Computed values

Q: What does BEEF-vdW give for Nb4TaC5 (space group I4/m)?
A: The formation energy from the elements is -0.60 eV/atom.

Task: estimate the MVS result for Al2As3Ga2Sb (space group P3m1, #156).
Answer: electron band mass 0.16 m₀

Q: What does r2SCAN meta-GGA give for MnAl (manganese aluminum) (space group P4/mmm, #123) (uniaxial strain ∥ [001]: -0.75%)?
A: The magnetic moment per atom is 1.33 μB per atom.

Q: What does EAM (force field) give for Co2Ni3Pt2 (space group C2/m, #12)?
A: The V/N is 11.8 Å³/atom.

Task: estimate the MACE-MPA-0 (machine-learned potential) result for CrTiV2 (space group Immm, #71).
Answer: V/N 13.7 Å³/atom

Q: What does DFT (PBEsol) give for CuCoGe (space group P-62m)?
A: The density of electronic states g(E) within roughly 0.2 eV on either side of the Fermi level is 0.427 states/eV per atom, the Voigt–Reuss–Hill shear modulus is 45.35 GPa, the Hill-averaged Young's modulus is 124.8 GPa, the C11 is 269.7 GPa, the C12 is 130.0 GPa and the C13 is 165.0 GPa.

Task: estimate the DFT (PBEsol) result for Li6PO5Cl (space group F-43m).
Answer: electron band mass 0.58 m₀

Task: estimate the HSE06 hybrid DFT result for CoFe2Mn3 (space group P2/m, #10) (under 8 GPa).
Answer: theoretical band-gap energy 0.00 eV

Q: What does PBEsol0 give for CuO8P2Sr2 (space group C2/m, #12)?
A: The magnetic moment per atom is 0.08 μB per atom.

Task: estimate the DFT (PBEsol) result for Pd2Te3 (space group R-3, #148).
Answer: density of electronic states g(E) within roughly 0.2 eV on either side of the Fermi level 0.493 states/eV per atom

Task: estimate the MS0 result for C6H10Cl4N4Pt (space group P-1) (at 0.5 GPa).
Answer: electron band mass 2.51 m₀

Task: estimate the HSE06 hybrid DFT result for SnTe4Y2 (space group P-1, #2) (P-1 ordering).
Answer: V/N 34.9 Å³/atom

Task: estimate the rVV10 result for NpH2 (neptunium dihydride) (space group Fm-3m, #225) (+0.8% biaxial strain parallel to (001)) (remark: not the ground state).
Answer: V/N 12.4 Å³/atom

Task: estimate the BLYP+D3 result for Cu2CdSiS2Se2 (space group Fmm2).
Answer: theoretical minimum direct band gap 0.793 eV

Task: estimate the SOGGA11 result for AlGa2InSb4 (space group P-42m, #111) (remark: without LO-TO splitting).
Answer: ω_max(Γ) 307 cm⁻¹

Task: estimate the DFT (PBEsol) result for Mg2GdLi (space group I4/mmm).
Answer: calculated density 3.678 g/cm³, average nearest-neighbor distance 3.149 Å, lattice parameter along the a axis 5.185 Å, c-axis length 7.147 Å and avg. NN distance at the Li site (8 neighbors) 3.149 Å

Q: What does r2SCAN meta-GGA give for Ag2Al (space group I4/mmm, #139)?
A: The density of electronic states g(E) within roughly 0.2 eV on either side of the Fermi level is 0.207 states/eV per atom and the mean Fermi speed is 12.77 10⁵ m/s.

Q: What does AM05 give for SrC2 (strontium acetylide) (space group C2/m, #12) (remark: doubtful: it includes the strain energy of another functional's geometry)?
A: The formation energy from the elements is 0.11 eV/atom.
Experimentally, SrC2 (I4/mmm) has a formation enthalpy of -18 kcal/mol (298 K).

Task: estimate the GFN1-xTB (tight binding) result for Mo2S3 (molybdenum(III) sulfide) (space group P21/m, #11) (uniaxial strain ∥ [010]: +0.5%) (remark: doubtful: it relaxed to a cell whose proportions differ from the given one's by over 8%).
Answer: V/N 18.8 Å³/atom
In experiments on unstrained Mo2S3 (P21/m), the volume is 16.48 Å³/atom (diffraction).

Task: estimate the HSE06 hybrid DFT result for Ga5In2P6Sb (space group R3m, #160).
Answer: lattice parameter along the a axis 4.015 Å, c-axis length 69.09 Å, calculated density 4.574 g/cm³, average nearest-neighbor distance 2.400 Å, minimum first-shell distance around Sb 2.546 Å and first-shell Sb bond distance (max.) 2.802 Å

Task: estimate the r2SCANh result for double perovskite Ba2MgO6U (under biaxial strain of +3% in the (111) plane, other dimensions fixed).
Answer: theoretical band-gap energy 3.28 eV

Task: estimate the LDA (VWN) result for Ge2Nb2TaV (space group Immm, #71).
Answer: density of electronic states g(E) within roughly 0.2 eV on either side of the Fermi level 0.633 states/eV per atom

Q: What does r2SCAN meta-GGA give for Co2Ga3Ni (space group P4/mmm, #123)?
A: The lattice parameter along the a axis is 2.777 Å, the c-axis length is 9.071 Å, the calculated density is 9.156 g/cm³, the average nearest-neighbor distance is 2.472 Å and the minimum first-shell distance around Ga is 2.462 Å.

Task: estimate the DFT (PBEsol) result for Ta5NbS8 (space group Pm) (at 1.5 GPa).
Answer: density of electronic states g(E) within roughly 0.4 eV on either side of the Fermi level 0.361 states/eV per atom

Q: What does SevenNet-l3i5 (machine-learned potential) give for AcCsTe2 (space group P63/mmc, #194) (remark: without LO-TO splitting)?
A: The ω_max(Γ) is 107 cm⁻¹.

Q: What does DFT (PBEsol) give for Cu4HfSi8Ti2Zr (space group I4mm, #107)?
A: The V/N is 14.2 Å³/atom.

Task: estimate the DFT (PBEsol) result for Ir7Sb (space group Fm-3m, #225).
Answer: V/N 14.7 Å³/atom

Task: estimate the HSE06 hybrid DFT result for CoCuIrNb (space group F-43m, #216).
Answer: density of electronic states g(E) within roughly 0.2 eV on either side of the Fermi level 0.101 states/eV per atom

Q: What does DFT-LDA give for AlCuRu2 (space group P2/m, #10) (remark: doubtful)?
A: The mean Fermi speed is 2.846 10⁵ m/s.

Q: What does optB88-vdW give for NiCuAl4 (space group P3m1) (remark: doubtful: it includes the strain energy of another functional's geometry)?
A: The formation energy from the elements is -0.17 eV/atom.

Task: estimate the MS2 result for CdPb3SSe3 (space group Immm) (Imm2 order with 42% unlike pairs) (remark: doubtful: it includes the strain energy of another functional's geometry).
Answer: formation energy from the elements -0.49 eV/atom

Q: What does r2SCAN meta-GGA give for BCu2InSe4 (space group Ama2, #40)?
A: The calculated density is 5.711 g/cm³, the average nearest-neighbor distance is 2.225 Å, the lattice parameter along the a axis is 7.805 Å, the cell length b is 7.861 Å and the c-axis length is 10.78 Å.